First-principles data

When TiAg (P4/mmm) is measured, the volume is 17.17 Å³/atom (diffraction).
Q: What does AM05 give for B11 TiAg (P4/nmm)?
A: The volume is 16.6 Å³/atom.

Q: What does r2SCAN+D3 give for cerium tritelluride (Cmcm) (remark: in its own antiferromagnetic order)?
A: The net moment is 0.00 μB/atom.

Experimentally, ZnS (wurtzite, P63mc) has a size of the birefringence of 0.02. Experimentally, ZnS (zincblende, F-43m) has a refractive index of 2.25 (at 10600 nm).
Task: estimate the DFT (LDA) result for 2H-zinc sulphide (remark: of the electrons alone, at long wavelengths).
Answer: refractive index 2.47 and birefringence 0.0268

Task: estimate the r2SCAN+D4 result for La₃Ni intermetallic (Pnma).
Answer: volume 29.8 Å³/atom

When Rh2MnSn (Fm-3m) is measured, the saturation moment per atom is 0.775 μB (L21, spontaneous magnetisation at 4.2 or 5 K).
Q: What does DFT (r2SCAN) give for Heusler Rh2MnSn (Fm-3m)?
A: The net moment is 1.26 μB/atom.

Q: What does AM05 give for TlInP₂Se₆ (P1̄) (remark: it relaxed far from the starting structure)?
A: The lattice constant a is 6.499 Å, the lattice constant b is 8.420 Å, the lattice constant c is 12.132 Å, the cell angle α is 104.86 degrees, the cell angle β is 94.60 degrees and the cell angle γ is 105.54 degrees.

Task: estimate the BEEF-vdW result for SmPd₂Al₃ intermetallic (P6/mmm).
Answer: energy of formation -0.82 eV/atom

Experimentally, NaI (Fm-3m) has a formation enthalpy of -287.7 kJ/mol, or -1.491 eV/atom (compiled standard enthalpy).
Task: estimate the r2SCAN+D3 result for NaCl-type sodium iodide.
Answer: energy of formation -1.50 eV/atom

When MgCr2O4 (Fd-3m) is measured, the volume is 10.33 Å³/atom (diffraction).
Q: What does HSEsol give for MgCr2O4 (Cmcm)?
A: The volume is 9.1 Å³/atom.

Measurements on AgCl (Fm-3m) find a refractive index of 1.9803 (at 10000 nm, 297.05 K).
Q: What does HSE06+D3 give for rock-salt AgCl (Fm-3m) (remark: of the electrons alone, at long wavelengths)?
A: The refractive index is 2.07 and the birefringence is 0.000.

In the lab, Bi2Te3 (R-3m) shows an electronic permittivity of 85 (in the basal plane).
Q: What does HSE06+D3 give for rhombohedral bismuth(III) telluride (R3̄m)?
A: The electronic permittivity is 30.7.

Q: What does BEEF-vdW give for ferric selenite (P6₃/m) (remark: in its own antiferromagnetic order)?
A: The net moment is 0.00 μB/atom.

Experiment gives Pb5(PO4)3Cl (P63/m) a refractive index of 2.06 (pyromorphite, at 589 nm, single value) and a size of the birefringence of 0.01 (pyromorphite, at 589 nm, uniaxial negative).
Task: estimate the r2SCAN0 result for lead chlorophosphate (P6₃/m) (remark: of the electrons alone, at long wavelengths).
Answer: refractive index 1.94 and birefringence 0.00175

Task: estimate the optB88-vdW result for stibnite antimony sulfide (remark: without LO-TO splitting).
Answer: top optical phonon 319 cm-1

Experiment gives Cu3VS4 (P-43m) a volume of 19.59 Å³/atom (diffraction).
Task: estimate the vdW-DF3-opt2 result for sulvanite Cu₃VS₄ (P4̄3m).
Answer: volume 19.2 Å³/atom

Q: What does RPBE give for rock-salt thulium monotelluride (4f electrons not frozen in the core)?
A: The energy of formation is -1.51 eV/atom.

In the lab, Na5Al3F14 (P4/mnc) shows a = 7, c = 10.39 Å (chiolite, powder, 298 K, X-ray diffraction).
Q: What does MS2 give for Na5Al3F14 (P4/mnc)?
A: The lattice constant a is 6.974 Å and the lattice constant c is 10.379 Å.

Experiment gives CrSi (P213) a = 4.61 Å (ε cP8).
Task: estimate the rVV10 result for FeSi-type chromium monosilicide.
Answer: lattice constant a 4.607 Å

Measurements on FeSb2S4 (Pnma) find a Debye temperature of 247 K (orthorhombic berthierite, ceramic, calorimetric, heat capacity below 6 K).
Task: estimate the DFT-PBE result for berthierite (FeSb₂S₄).
Answer: longitudinal speed of sound 3.96 km/s, transverse speed of sound 2.28 km/s and Debye temperature 273 K

Task: estimate the r2SCAN, harmonic result for MAX-phase V₂GeC (remark: the same as without the splitting, since it is a metal in r²SCAN).
Answer: highest phonon at Γ with LO-TO splitting 665 cm⁻¹

In experiments on Sc2Al (P63/mmc), a = 4.888, c = 6.166 Å (Ni2In type, powder, X-ray diffraction).
Task: estimate the rev-vdW-DF2 result for Sc₂Al intermetallic (P6₃/mmc).
Answer: lattice constant a 4.870 Å and lattice constant c 6.107 Å

Q: What does DFT-PBE give for manganocolumbite (manganese niobate)?
A: The electronic permittivity is 6.97.

Q: What does B3LYP give for ferric oxychloride (Pmmn) (at the r2SCAN+U+rVV10 geometry) (remark: it relaxed far from the starting structure)?
A: The calculated least direct gap is 2.90 eV.

In the lab, TeO2 (P41212) shows an optical gap of 3.75 eV (α).
Task: estimate the r2SCANh result for α-tellurium dioxide (P4₁2₁2).
Answer: calculated band gap 4.16 eV